| compound | space group | case | functional | remark | volume [Å³/atom] | observed |
|---|---|---|---|---|---|---|
| Mn4Ru2AlGa5 | I4mm | - | PET-OMat-S (machine-learned potential) | not the ground state; doubtful: it relaxed to a cell whose proportions differ from the given one's by over 8% | 13.7 | - |
| GeBi4Te7 | P-3m1 | biaxial ε∥ = -2%, (0001) plane | r²SCAN+rVV10 | - | 32.8 | - |
| Ni2ZrGe2 | I4/mmm | - | DFT-HSE06 | - | 14.6 | - |
| Al2BAs3 | I-4m2 | - | SCAN+rVV10 | - | 19.5 | - |
| PtAg5 | P4/mmm | - | PET-MAD-S 1.6 (machine-learned potential) | - | 17.0 | - |
| Zr2N2O | C2/m | - | DFT-PBEsol | - | 13.7 | - |
| ordered Cd0.5Hg0.5Te | P-4m2 | pressure: 8 GPa | DFT-HSE06 | - | 30.7 | - |
| LaGaSe2 | P21 | pressure: 1 GPa | PET-OMAD-S (machine-learned potential) | - | 23.7 | - |
| NaSr2InI2Br4 | P1 | - | MACE-MPA-0 (machine-learned potential) | - | 40.8 | - |
| CaF2-type NiSi2 | - | biaxial ε∥ = +2.25%, (110) plane | optPBE-vdW | - | 14.0 | unstrained NiSi2 (Fm-3m): volume = 13.17 Å³/atom (diffraction) |
| Mg2Pt6B | Fm-3m | - | DFT-HSE06 | - | 14.6 | - |
| 2H-ZnSe | - | under uniaxial strain of +0.5% in the [11-20] direction | DFT-r2SCAN | - | 22.8 | unstrained ZnSe (P63mc): volume = 22.39 Å³/atom (diffraction) |
| ScTiN2 | R-3m | - | DFT-r2SCAN | - | 10.3 | - |
| Ba2LuO3Br | P4/nmm | - | r²SCAN+D3(BJ) | - | 20.4 | - |
| Ga2GeS | R-3m | - | DFT (LDA) | - | 17.6 | - |
| Sc3In2AlN6 | P-3m1 | - | DFT-r2SCAN | - | 11.3 | - |
| Pb2Zn3STe4 | R3m | - | optB88-vdW | - | 33.0 | - |
| Ba2RhNbO6 | Fm-3m | - | Hartree-Fock | - | 13.5 | - |
| LaCu2Ga3 | P6/mmm | - | r²SCAN+SOC | - | 17.3 | - |
| MgZn2S3 | Cmc21 | - | DFT-PBEsol | - | 20.3 | - |
| Hf2SSe2Te | P3m1 | under uniaxial strain of -0.75% in the [11-20] direction | HSE06+D3(BJ) | - | 24.0 | - |
| Sn2SiC | P3m1 | under uniaxial strain of +1% in the [0001] direction | DFT-HSE06 | - | 21.3 | - |
| ScZr2Zn | I-4m2 | - | DFT-PBEsol | - | 19.8 | - |
| BaBO3 | P1 | pressure: 4.5 GPa | OFR2 | - | 13.7 | - |
| NiCu3Mg2 | P-3m1 | - | PET-OMat-S (machine-learned potential) | - | 14.0 | - |
| TiAu4 | I4/m | under uniaxial strain of -0.75% in the [100] direction | EAM (force field) | - | 17.4 | - |
| KLi4NBr2 | R-3m | - | DFT-PBEsol | - | 17.8 | - |
| Ag2HgSnS2Se2 | Fmm2 | biaxial ε∥ = -2.4%, (001) plane | DFT (LDA) | - | 24.5 | - |
| BeCdHg3S5 | R3m | - | DFT-HSE06 | - | 23.4 | - |
| In2Al2Te3S3 | Cm | - | r²SCAN+rVV10 | - | 27.9 | - |
| WMoRu2 | Pmmm | - | PET-OMAD-S (machine-learned potential) | - | 14.4 | - |
| TaW2Ge6 | C222 | - | PET-OMat-S (machine-learned potential) | - | 15.8 | - |